Simulation summary

We ran SOGGA11 on WCoPt2 [I4/mmm] (spins ferromagnetic) and found that its net moment is 0.11 μB/atom.
When Sr12Si3GeO4 [Pm] (+3% uniaxial strain along [001]) is calculated with rSCAN, the calculated smallest direct gap is 0.646 eV.
When CoNi [Pm3̄m, No. 221] is calculated with DFT-HSE06, the calculated band gap is 0.00 eV.
When In3Al4As4Bi3 [R3m] (at 2 GPa) is calculated with DFT-r2SCAN, the lattice constant a is 4.289 Å, the lattice constant c is 74.05 Å, the density is 5.824 g/cm³, the mean distance to the nearest neighbour is 2.570 Å, the shortest distance from In to its first shell of neighbours is 2.621 Å and the longest distance from In to its first shell of neighbours is 2.881 Å.
In the lab, NiTe2 (P-3m1) shows a volume of 22.94 Å³/atom (diffraction). We ran SCAN on NiTe2 [Pa-3] and found that its volume is 21.0 Å³/atom.
We ran vdW-DF on CoNi₅Cu₁₀ [Cmmm, No. 65] and found that its density of states within about 0.4 eV of the Fermi level is 1.004 states/eV per atom, its spin polarisation near the Fermi level is -32.77 % and its largest spin moment on one atom is 1.521 μB.
When Ni₈AuCuSn₂ [P3m1, No. 156] is calculated with DFT (LDA) (remark: doubtful: it includes the strain energy of another functional's geometry), the energy of formation is -0.08 eV/atom.
We ran DFT-PBEsol on Ti₂MnRh₂AuGa₂ [P4̄m2, No. 115] (lattice parameters set to Ti₂MnRh₂CuGa₂ values) and found that its bulk modulus is 255 GPa.
When Nb₂MoAl₁₂ [Cm, No. 8] (uniaxial strain ∥ [010]: -0.5%) is calculated with DFT-r2SCAN, the lattice constant a is 5.319 Å, the lattice constant b is 17.85 Å, the lattice constant c is 5.268 Å, the density is 4.079 g/cm³, the mean distance to the nearest neighbour is 2.645 Å and the shortest distance from Mo to its first shell of neighbours is 2.584 Å.
When C2N2O6S2 [C2/c] (at 6 GPa) is calculated with HSE06+D3(BJ), the calculated smallest direct gap is 5.287 eV.
We ran DFT-r2SCAN on Ta₃Nb₂CrC₆ [P3m1, No. 156] and found that its net moment is 0.18 μB/atom.
We ran DFT-HSE06 on Cs₂CeBr₆ [P3̄m1, No. 164] and found that its energy of formation is -2.00 eV/atom.
When Ta₂WFe [P4/mmm, No. 123] (without spin polarization) is calculated with DFT-HSE06, the calculated band gap is 0.00 eV.
We ran SevenNet-0 (machine-learned potential) on Li3BiO4 [I4/mmm] (remark: without LO-TO splitting) and found that its top optical phonon is 530 cm-1.
When Si₅C₂Sn₃ [Cm, No. 8] (uniaxial strain ∥ [010]: +2%) is calculated with DFT-PBEsol, the volume is 18.7 Å³/atom.
We ran rev-vdW-DF2 on H₄NiO₂F₂ [C2/m, No. 12] and found that its largest spin moment on one atom is 1.670 μB and its median energy of the optical transitions is 11.97 eV.